Calculated properties

Calculations on trigonal SrTaBiO6 (P312) with r2SCAN yield a cell volume per atom of 15.4 Å^3/atom. With PBEsol, we obtain for tetragonal UPd2Ge2 (I4/mmm) (remark: not the ground state) a cell volume per atom of 17.5 Å^3/atom. With r2SCAN, we obtain for cubic C (Fd-3m) a cell volume per atom of 5.7 Å^3/atom. When it is measured, the volume is 5.67 Å³/atom (diffraction). With MACE-MPA-0 (machine-learned potential), we obtain for orthorhombic In4GaB2As7 (Imm2) a cell volume per atom of 23.9 Å^3/atom. Calculations on orthorhombic TiMo5 (Cmmm) with HISS yield a cell volume per atom of 15.3 Å^3/atom. Calculations on tetragonal Rh5TlAl4 (P4/mmm) with r²SCAN+SOC yield a cell volume per atom of 14.1 Å^3/atom. Calculations on hexagonal CoCuBi3 (P6_3mc) with vdW-DF-C09 yield a cell volume per atom of 22.7 Å^3/atom. Calculations on cubic Nb6AlGa (Pm-3) with HSE06 yield a cell volume per atom of 17.0 Å^3/atom. Calculations on monoclinic Co2Pt2Ni3 (C2/m) (uniaxial strain ∥ [010]: +1.6%) with PET-OMat-S (machine-learned potential) yield a cell volume per atom of 12.4 Å^3/atom. With PET-OMat-S (machine-learned potential), we obtain for Ag3Mn3VTe8 (R-3m) a cell volume per atom of 25.6 Å^3/atom. With SCAN+rVV10, we obtain for orthorhombic MgCdHg2Se4 (Pmm2) a cell volume per atom of 27.9 Å^3/atom. With LDA, we obtain for tetragonal NbAu (P4/mmm) a cell volume per atom of 16.6 Å^3/atom. With MACE-MPA-0 (machine-learned potential), we obtain for B20 PtAl (P213) (+1% uniaxial strain along [110]) a cell volume per atom of 14.7 Å^3/atom. With rVV10, we obtain for C4H6Cl10Ge4 (P-1) a cell volume per atom of 19.0 Å^3/atom. Calculations on tetragonal Ca4SnTe5 (I4/mmm) with r2SCAN yield a cell volume per atom of 32.7 Å^3/atom. With WC, we obtain for NaCl-type ScSe ((111) in-plane biaxial strain of -3%) a cell volume per atom of 19.3 Å^3/atom. Experiment gives unstrained ScSe (Fm-3m) a volume of 20.09 Å³/atom (diffraction). Calculations on rhombohedral CaZrN2 (R-3m) with PBEsol yield a cell volume per atom of 13.0 Å^3/atom. Calculations on monoclinic GdNbO4 (C2/c) ((001) in-plane biaxial strain of +3%) with SevenNet-0 (machine-learned potential) (remark: doubtful) yield a cell volume per atom of 13.4 Å^3/atom. With r2SCAN, we obtain for trigonal Ti2Co3Zn (P-3m1) a cell volume per atom of 12.2 Å^3/atom. With PBEsol, we obtain for hexagonal Ti2SnN (P6_3/mmc) ((0001) in-plane biaxial strain of -1%) a cell volume per atom of 14.0 Å^3/atom. Calculations on orthorhombic CaZrO3 (Pnma) with r2SCAN yield a cell volume per atom of 13.0 Å^3/atom. Experimentally, CaZrO3 (Pnma) has a volume of 12.87 Å³/atom (diffraction). Calculations on orthorhombic K4F3Br (Pmmm) with HSE06 yield a cell volume per atom of 24.4 Å^3/atom. With HSE12s, we obtain for Ti4O5 (I4/m) (-1% biaxial strain in the (001) plane) a cell volume per atom of 9.7 Å^3/atom. With MACE-MPA-0 (machine-learned potential), we obtain for triclinic MgCdCoAs2O8 (P1) ((001) in-plane biaxial strain of -0.8%) a cell volume per atom of 13.4 Å^3/atom.